Simulation summary

HSE06 gives the (110) face of V$_{5}$Cr$_{4}$Zn in P4/mmm (8.2 Å film) a density of states within about 0.2 eV of the Fermi energy of 0.508 states/eV per atom.

PBEsol gives arsenopyrite-type RhSb$_{2}$ a V/N of 21.7 Å^3/atom. As measured, it has a volume of 21.58 Å³/atom (diffraction).

OFR2 gives AgAuIn$_{2}$O$_{4}$ in P2/m a conduction-band effective mass of 0.84 m_e.

PBEsol predicts that the (110) face of Fe$_{2}$Pt$_{3}$Ni in P4/mmm (3.8 Å film) has a total magnetic moment per atom of 1.40 Bohr magnetons per atom.

PBEsol gives cubic BaFeO3 in Pm-3m a cell length a of 3.891 angstrom. In experiments on it, a = 3.97 Å (cubic perovskite, powder).

HSE12s gives a neutral Va$_{\mathrm{Al}}$ center (next to 6 Al and 8 Ni) in PtNi$_{5}$Al$_{6}$ in Pmmm (24-atom cell) a density of states within about 0.4 eV of the Fermi energy of 0.337 states/eV per atom.

r2SCAN+D3(BJ)-ATM gives the (100) face of Na$_{2}$CdTiO$_{4}$ in I$\bar{4}$ (7.6 Å film) a γ$_{surf}$ of 1.11 J/m².

r2SCAN+D3(BJ) gives Hf$_{4}$CuZn$_{3}$ in P4/mmm a density of states within about 0.2 eV of the Fermi energy of 0.744 states/eV per atom.

HSE12 predicts that ordered GaTe$_{0.5}$S$_{0.5}$ in P2/m has a calculated band gap of 1.62 eV.

r2SCAN+D3(BJ)-ATM gives an O$_{\mathrm{N}}$ center in a sheet of AlB$_{2}$N$_{3}$ (8.33% O) a net spin magnetic moment per cell of 1 Bohr magnetons and a maximum spin magnetic moment on a single atom of 0.028 Bohr magnetons.

LDA gives a (001)-oriented slab of HfTaSi (about 7 Å thick (on the ordered crystal's own axes)) a vacuum work function of 3.65 eV.

SevenNet-l3i5 (machine-learned potential) predicts that the (110) face of Cs$_{2}$KRhF$_{6}$ in Fm$\bar{3}$m (9.6 Å film) has a γ$_{surf}$ of 0.30 J/m².

PBEsol gives the (100) face of Fe$_{2}$PdNi in I4/mmm (5.4 Å film) a γ$_{surf}$ of 2.46 J/m².

r2SCAN gives Hf$_{2}$Zr$_{2}$VN$_{5}$ in C2/m a V/N of 11.4 Å^3/atom.

MS0 gives BiSbSeTe$_{2}$ in R$\bar{3}$m (remark: doubtful: it includes the strain energy of another functional's geometry) a formation energy from the elements of -0.19 eV atom⁻¹.

PBEsol predicts that a neutral Va$_{\mathrm{In}}$ center in Zr$_{2}$InC in R$\bar{3}$m (52-atom cell) has a density of states within about 0.4 eV of the Fermi energy of 0.393 states/eV per atom.

PBEsol+D3(BJ) predicts that a Cd$_{\mathrm{Al}}$ center (site 2 of 4) in ordered AlTe$_{0.5}$Se$_{0.5}$ in P3m1 (1 in 16) (remark: doubtful: the moment doesn't fit the electron count, so bands are partly filled on this k-mesh) has a net spin magnetic moment per cell of 0.522 Bohr magnetons and a maximum spin magnetic moment on a single atom of 0.018 Bohr magnetons.

BEEF-vdW gives the (100) surface of Ba2MgP2 in Cmc21 (8.9 Å film) an electron affinity of 2.94 eV.

r2SCAN+rVV10 predicts that a Cu$_{\mathrm{Ta}}$ center in 1T-TaS$_{2}$ (1 in 9) has a substitution energy of 2.82 eV.

r2SCAN+D3(BJ)-ATM gives a Ga$_{\mathrm{Al}}$ center in a sheet of AlAsSiS (1 in 12) (remark: doubtful) an electron affinity of 3.84 eV.

PBEsol predicts that Ti$_{3}$NSe in Cmcm has a Debye temperature from elastic wave velocities of 531.4 K.

vdW-DF-C09 gives the (100) face of LuB$_{2}$C in Pbam (13.3 Å film) a density of states within about 0.2 eV of the Fermi energy of 0.203 states/eV per atom.

PBEsol gives a neutral B vacancy in Cr2CoB2 in P4/mbm (40-atom cell, from the pure elements) a formation energy of 2.32 eV.

r2SCAN gives ordered Cd$_{0.2}$Hg$_{0.8}$S$_{0.4}$Te$_{0.6}$ in Cm a cell length a of 7.719 angstrom, a b of 4.483 angstrom, a c-axis length of 18.44 angstrom, a mass density of 7.155 g cm⁻³, a mean distance to the closest neighbouring atom of 2.694 angstrom and a mean S–neighbor distance (4 nearest neighbors) of 2.643 angstrom.